Calculations on grossite (CaAl4O7) with MACE-MPA-0 (a learned potential that was trained on PBE), at its own relaxed structure and not DFT's yield a volume of 12.8 Å3/atom. Experimentally, it has a volume of 12.40 Å³/atom (diffraction).

With optB88-vdW, we obtain for CrB-type HfPt a volume of 18.9 Å3/atom. Experiment gives HfPt (Pm-3m) a volume of 16.85 Å³/atom (diffraction).

With r2SCAN+D3, we obtain for HgCr2Se4 (space group Fd-3m) (remark: D3 may have made this false) a volume of 22.2 Å3/atom.

With PBE+U, we obtain for Li2Mo2O5(SeO3)2 (space group Pmn21) a volume of 13.8 Å3/atom.

Calculations on chiolite (Na5Al3F14) with r2SCANh yield a volume of 11.3 Å3/atom. In experiments on it, the volume is 11.63 Å³/atom (diffraction).

With AM05, we obtain for L21 Ni2TiIn a volume of 13.7 Å3/atom.

Calculations on Ba2BiInS5 (space group Cmc21) with r2SCAN yield a volume of 28.0 Å3/atom. Experimentally, it has a volume of 27.36 Å³/atom (293 K, diffraction).

Calculations on gupeiite (Fe3Si) with revTPSS yield a volume of 10.6 Å3/atom. When it is measured, the volume is 11.24 Å³/atom (diffraction).